DFT results

LDA run on intermetallic Ca2ZnSn(010) slab in Amm2, film thickness 8.7 Å finished: work function = 3.26 eV
GGA-PBEsol run on SnSiGe2 in P3m1, B substituting for Si (site 2 of 3), 1 in 9 finished: calculated energy gap between occupied and unoccupied states = 0.000 eV
GGA-PBEsol run on LiGdSe2 in R-3m finished: largest single-site spin moment (m_max) = 6.901 μ_B
LDA run on 3R-MoS2, sheet, number of layers: 2 (remark: doubtful) finished: CBM depth below vacuum = 4.40 eV; vs experimental value: MoS2 (P63/mmc): electron affinity 4 eV
r²SCAN run on Ga3AlP3As in P3m1, neutral Al-on-P antisite (next to 1 Al and 3 Ga), 32-atom cell finished: mean outward NN displacement Δr around the defect = 0.117 Å, largest displacement of a host atom = 0.174 Å
HSE run on Ta2AsP, (11-20) film, about 10 Å thick, with Si for the outermost As finished: calculated electronic band gap = 0.00 eV
GGA-PBE run on MgSiO3 in C2/m finished: enthalpy of formation = -2.78 eV atom⁻¹; vs experimental value: MgSiO3 (enstatite (orthorhombic), Pbca): formation enthalpy -1545.6 kJ/mol (298.15 K)
GGA-PBE run on lanthanum tin sulfide (La2SnS5) in Pbam, (100) slab, film thickness 4.0 Å finished: calculated minimum direct band gap = 1.307 eV
PW91 run on Si2N2O, (110) film, approximately 9 Å thick finished: CBM depth below vacuum = 3.09 eV
revTPSS run on NbWSSe3 in P3m1, Ta_W, substitution level 1/4 (remark: doubtful: it includes the strain energy of another functional's geometry) finished: ΔE_sub = -0.73 eV
GGA-PBE run on Te-I(0001) slab, film thickness 7.9 Å finished: surface energy = 0.57 J/m^2
LDA run on gallium aluminum nitride (GaAlN2) in P3m1, (11-20) slab, film thickness 9.5 Å finished: E_vac − E_VBM = 6.14 eV
PBE0 run on Pb2SeS in P4/mmm (remark: doubtful: it includes the strain energy of another functional's geometry) finished: ΔE_mix vs. Fm-3m PbS and Fm-3m PbSe = 12.03 meV atom⁻¹
GGA-PBE run on zirconium tungsten carbide (Zr4WC5) in R-3m, V_C^{0} (site 1 of 3), 30 atoms per supercell, pure elements as reference finished: ΔE_f = 0.82 eV
PBEsol+D3(BJ) run on magnesium zinc oxide (MgZnO2) in P4/mmm, (110) slab, film thickness 17.0 Å finished: CBM depth below vacuum = 2.81 eV
GGA-PBEsol run on Ge2BiSbTe5(010) slab in Cm, film thickness 12.1 Å finished: CBM depth below vacuum = 4.10 eV
GGA-PBEsol run on hafnium zirconium oxide (HfZrO4) in P21/m finished: calculated largest energy gap near the Fermi level = 4.204 eV, calculated energy gap between occupied and unoccupied states = 4.204 eV
GGA-PBE run on PbGeCl4 in Pmn21 finished: calculated density = 3.572 g/cm3, mean distance to the closest neighbouring atom = 2.643 Å, unit-cell edge length a = 4.135 Å, b-axis length = 7.705 Å, average distance from Ge to its 7 nearest neighbors = 2.991 Å
GGA-PBEsol run on AgCoAl in I4mm, (100) surface, 4.3 Å film finished: near-Fermi-level density of states (DOS, window half-width ≈ 0.2 eV) = 1.501 states/eV per atom
r²SCAN run on zirconium titanium silicide (ZrTiSi4) in Amm2, V_Ti^{0}, 30-atom supercell finished: mean outward NN displacement Δr around the defect = -0.089 Å, largest displacement of a host atom = 0.144 Å
GGA-PBE run on gold copper oxide (AuCuO) in Cmme finished: calculated energy gap between occupied and unoccupied states = 0.159 eV
GGA-PBE run on Ga10PN5As4 in Pm finished: calculated density = 5.332 g/cm3, mean distance to the closest neighbouring atom = 2.134 Å, unit-cell edge length a = 6.288 Å, b-axis length = 3.620 Å, unit cell dimension c = 15.16 Å, angle between the a and c axes of the conventional cell = 97.89 deg
GGA-PBE run on Si5C4Sn in P1 finished: near-Fermi-level density of states (DOS, window half-width ≈ 0.4 eV) = 0.090 states/eV per atom
PET-OMat-S (machine-learned potential) run on Al2PAs in R3m, Cd_Al (next to 4 As), substitution level 1/16 finished: ΔE_sub = 1.50 eV
r²SCAN run on orthorhombic RuB2(100) slab, film thickness 4.3 Å finished: mean distance to the closest neighbouring atom = 1.862 Å, geometric slab thickness excluding atomic radii = 2.689 Å, minimum atomic pair distance r_min = 1.709 Å
GGA-PBE run on intermetallic AgMg3(0001) slab in P63/mmc, film thickness 12.2 Å (remark: doubtful: it includes the strain energy of another functional's geometry) finished: surface energy = 0.66 J/m^2
GGA-PBEsol run on cobalt telluride (CoTe2), (010) film, approximately 9 Å thick finished: near-Fermi-level density of states (DOS, window half-width ≈ 0.2 eV) = 0.660 states/eV per atom
revTPSS run on In3Ga3Se4Te2 in Cm, sheet, 1 ML finished: E_vac − E_VBM = 5.58 eV
PET-OMat-S (machine-learned potential) run on intermetallic Ir3NiPt2Cu3 in P31m finished: speed of sound (shear waves, polycrystal) = 2.381 km/s, Debye temperature Θ_D from the average sound velocity = 331.9 K
SevenNet-0 (machine-learned potential) run on tantalum tungsten silicide (TaWSi4) in Cmmm, (010) slab, film thickness 4.0 Å finished: surface energy = 1.41 J/m^2
r²SCAN run on costibite CoSbS(100) slab in Pmn21, film thickness 7.2 Å finished: near-Fermi-level density of states (DOS, window half-width ≈ 0.2 eV) = 0.603 states/eV per atom
PBE+D3(BJ) run on cubic ZnIn2S4 in Fd-3m finished: calculated largest energy gap near the Fermi level = 1.202 eV, calculated energy gap between occupied and unoccupied states = 1.202 eV; vs experimental value: band gap 2.0 eV (powder, UV-vis absorption edge)